Calculated properties

| crystal | method | volume [Å³ per atom] | expt. |
|---|---|---|---|
| simple cubic Si | PET-OMAD-S (machine-learned potential) | 15.8 | Si (Fd-3m): volume 20.02 Å³/atom (diffraction) |